Computed values

Within HSE06+D3(BJ), C6H6 (Pbca) (+1.5% biaxial strain in the (010) plane) (remark: doubtful: the cell isn't fully relaxed) is found to have a calculated band gap of 5.47 eV. Measurements on unstrained C6H6 (Pbca) find a band gap of 8.0 eV (upper end of the quoted range of measured gaps). monoclinic ordered SnS1.5Te0.25Se0.25 (Pm) was studied in rev-vdW-DF2, where its calculated band gap equals 0.00 eV. Al3SiCP2N (Cm) was studied in WC, where its calculated band gap equals 0.00 eV. orthorhombic Au4Li (Immm) was studied in LDA (VWN), where its calculated band gap equals 0.00 eV. orthorhombic MoNb2O8 (Cmm2) (at 2.5 GPa) was studied in DD-RSH-CAM, where its calculated band gap equals 3.21 eV. CaBi2O6 (P-31m) was studied in MN15, where its calculated band gap equals 4.42 eV. Within HSE, tetragonal RhLi3O4 (I4/mmm) is found to have a calculated band gap of 0.00 eV. Within r²SCAN, orthorhombic Bi2GeO5 (Cmc2_1) (uniaxial [010] strain of -3.6%, laterally clamped) is found to have a calculated band gap of 3.02 eV. Measurements on Bi2GeO5 (orthorhombic, Cmc21) find an optical gap of 3.35 eV (powder, nanostructure, from absorption edge near 370 nm, nanosheet microflowers, UV-vis diffuse reflectance). Within DSH, orthorhombic SnO (Pca2_1) (+1.5% uniaxial deformation along [100]) is found to have a calculated band gap of 2.45 eV. Experiment gives unstrained SnO (P4/nmm) a band gap of 0.7 eV. BaMgF4 (Cmcm) (+2% uniaxial strain along [010]) was studied in TM, where its calculated band gap equals 6.80 eV. In experiments on unstrained BaMgF4 (Cmc21), the optical gap is 9.5 eV (absorption onset from transmission and excitation spectra). Within HSE, tetragonal Ag4CuAu4 (I-42m) (lattice fixed to that of Au4CuIn4) is found to have a calculated band gap of 0.00 eV. Within HSE, MnGeTe3 (R-3) (no spin) is found to have a calculated band gap of 0.00 eV. CdHg3S4 (P-43m) (-1.5% biaxial strain in the (110) plane) was studied in GGA-PBEsol, where its calculated band gap equals 0.00 eV. tetragonal InPt2U (I4/mmm) ((001) in-plane biaxial strain of +3%, no out-of-plane cell relaxation) was studied in HSE, where its calculated band gap equals 0.00 eV. rhombohedral VTiO3 (R3c) was studied in r²SCAN, where its calculated band gap equals 0.49 eV. Rb2PbS2 (Ibam) was studied in r²SCAN, where its calculated band gap equals 1.84 eV. trigonal Hg4Cd2S3Se3 (P3m1) (biaxially strained by +2.4% in the (0001) plane) was studied in HSE, where its calculated band gap equals 0.38 eV. TiBi2FeO6 (R3) was studied in HSE (remark: doubtful), where its calculated band gap equals 2.39 eV. Within HSE, Ba2Zn2Se3S (Pm) is found to have a calculated band gap of 2.98 eV. SnSi5N8 (Pm) was studied in DD-RSH-CAM, where its calculated band gap equals 5.50 eV. monoclinic I2Br (C2) was studied in HSE06+D3 (remark: doubtful: it relaxed to a cell whose proportions differ from the given one's by over 8%), where its calculated band gap equals 2.26 eV. tetragonal La4SbS7 (P-4m2) (lattice fixed to that of La4AsS7) was studied in GGA-PBEsol, where its calculated band gap equals 0.00 eV. Mo2Ta2S5Te3 (P3m1) was studied in HISS, where its calculated band gap equals 0.00 eV. trigonal BiS (P-3m1) (shear strain of +3.6% between the [1-100] and [0001] directions) was studied in rev-vdW-DF2, where its calculated band gap equals 0.00 eV. Pb4SnSTe4 (I4/mmm) (-1.6% uniaxial strain along [001]) was studied in GGA-PBEsol, where its calculated band gap equals 0.18 eV. Within HISS, GeSe (P63/mmc) (+2.4% biaxial strain in the (10-10) plane) is found to have a calculated band gap of 0.00 eV. Measurements on unstrained GeSe (orthorhombic, Pnma) find a band gap of 1.16 eV. Rb3ReO4 (Imm2) (on the lattice of Cs3ReO4) was studied in HSE, where its calculated band gap equals 2.96 eV. cubic PdCl2 (Pa-3) was studied in GGA-PBEsol, where its calculated band gap equals 0.00 eV. Within GW (G₀W₀@PBEsol), Co8P8Te5Se3 (P1) (-1% biaxial strain in the (001) plane) is found to have a calculated band gap of 0.88 eV. hexagonal Cu7Ag (P-6m2) was studied in DFT-LDA, where its calculated band gap equals 0.00 eV. monoclinic PbLi2GeS3Se (Cm) was studied in B1WC, where its calculated band gap equals 2.88 eV. CdSiN2 (I-42d) (-2.4% biaxial strain in the (001) plane) was studied in PBEsol+D3(BJ), where its calculated band gap equals 1.92 eV.